When RhSi (Pnma) is measured, the density is 8.071 g/cm³ (MnP type, X-ray density) and a = 5.552, b = 3.064, c = 6.374 Å (single crystal, single-crystal X-ray diffraction, on the paper's own axes). When RhSi (Pnma) is calculated with PBE, the ρ_calc is 7.817 g/cm3, the mean distance to the closest neighbouring atom is 2.428 Å, the unit-cell parameter a is 5.583 Å, the b is 3.105 Å, the c is 6.420 Å and the average Rh-site bond length (6 nearest neighbors) is 2.469 Å.
We ran PBE on Pt2FeRe (Pmmm) (remark: not the ground state) and found that its ρ_calc is 18.13 g/cm3, its mean distance to the closest neighbouring atom is 2.686 Å, its unit-cell parameter a is 2.727 Å, its b is 3.952 Å, its c is 5.375 Å and its average Re-site bond length (12 nearest neighbors) is 2.736 Å.
We ran PBE on Cu3Ru (R-3m) and found that its ρ_calc is 9.648 g/cm3, its mean distance to the closest neighbouring atom is 2.573 Å, its unit-cell parameter a is 2.611 Å, its c is 25.52 Å and its average Ru-site bond length (12 nearest neighbors) is 2.632 Å.
When ordered CaTe0.75Se0.25 (Pm-3m) is calculated with PBEsol, the ρ_calc is 4.336 g/cm3, the mean distance to the closest neighbouring atom is 3.100 Å, the unit-cell parameter a is 6.199 Å and the average Ca-site bond length (6 nearest neighbors) is 3.100 Å.